Calculated properties

Task: estimate the DFT (LDA) result for tetragonal TiNiCu (I4mm, #107) (+1% uniaxial deformation along [110]).
Answer: volume 12 A^3/atom

Q: What does DFT (r2SCAN) give for triclinic MgLa2CrO6 (P-1, #2)?
A: The max. atomic spin moment ms is 1.970 μ_B.

Q: What does WC give for monoclinic ordered Hf0.6Zr0.4C (C2/m, #12) (-0.8% uniaxial deformation along [001])?
A: The density of electronic states g(E) within roughly 0.2 eV on either side of the Fermi level is 0.144 states/eV per atom.

Q: What does DFT (LDA) give for monoclinic Au2P3 (C2/m, #12)?
A: The volume is 18 A^3/atom.
When it is measured, the volume is 18.77 Å³/atom (diffraction).

Q: What does GFN1-xTB (tight binding) give for rhombohedral AlB4N4P (R3m, #160) ((0001) biaxial strain, ε = +1.5%)?
A: The computed energy gap is 0.2 eV.

Q: What does rev-vdW-DF2 give for trigonal W3MoS4Te4 (P3m1, #156) ((0001) biaxial strain, ε = -1%)?
A: The lattice strain Δd/d0 of the (0001) planes is 0.456 %.

Task: estimate the PBE+D3(BJ) result for Mo3VS8 (Pmm2) (+1% biaxial strain in the (010) plane, other dimensions held).
Answer: mean nearest-neighbour (NN) spacing 2.382 Å, shortest V–neighbor distance in the first coordination shell 2.346 Å and longest V bond length in the first coordination shell 2.361 Å

Task: estimate the MEAM (force field) result for B2 NiTi (Pm-3m).
Answer: volume 13 A^3/atom
Experimentally, NiTi (P21/m) has a volume of 13.70 Å³/atom (diffraction).